First-principles data

Formula & Symmetry & Case & Method & Remark & Highest optical phonon frequency at Γ [cm-1] & measured \\
\hline
Ag$_3$Zn$_3$SnGe & Pm, monoclinic & - & MACE-MPA-0 (machine-learned potential) & without LO-TO splitting & 147 & - \\
hexagonal WSi$_2$ & P6$_2$22, hexagonal & (0001)-plane biaxial strain: -2.4% & DFT (PBE) & without LO-TO splitting & 440 & WSi2 (I4/mmm): highest zone-centre phonon = 450 cm⁻¹ (film, Raman scattering) \\
ZrNbSi$_2$ & Pmmm, orthorhombic & - & PET-OMAD-S (machine-learned potential) & without LO-TO splitting & 398 & - \\
GaBP$_2$ & P3m1, trigonal & uniaxial strain ε = -2% along [0001] & DFT (PBE) & without LO-TO splitting & 720 & - \\
ZrSe$_2$ & - & two-dimensional crystal & LAK & without LO-TO splitting & 257 & - \\
ordered TaSi$_{0.5}$Ge$_{0.5}$ & Pmmm, orthorhombic & - & PET-OMat-S (machine-learned potential) & without LO-TO splitting & 334 & - \\
layered hexagonal ScN & - & uniaxial strain ε = -1% along [0001] & revPBE+D3(BJ)-ATM & without LO-TO splitting & 518 & ScN (Fm-3m): highest zone-centre phonon = 340.7 cm⁻¹ (film, spectroscopic ellipsometry) \\
Ag$_3$Cl$_2$Br & I4/mmm, tetragonal & - & PET-OMAD-S (machine-learned potential) & without LO-TO splitting & 180 & - \\
TaNbP2 & Imm2 & +0.5% uniaxial strain along [100] & MACE-MPA-0 (machine-learned potential) & without LO-TO splitting & 308 & - \\
Co$_3$Au$_3$Sn$_2$ & Pmm2, orthorhombic & - & PET-OMat-S (machine-learned potential) & without LO-TO splitting & 181 & - \\
ordered Ga$_{0.75}$Al$_{0.25}$N & P3m1, trigonal & - & DFT (PBEsol) & without LO-TO splitting & 757 & - \\
FeNi$_6$Al & P4/mmm, tetragonal & - & SevenNet-0 (machine-learned potential) & without LO-TO splitting & 334 & - \\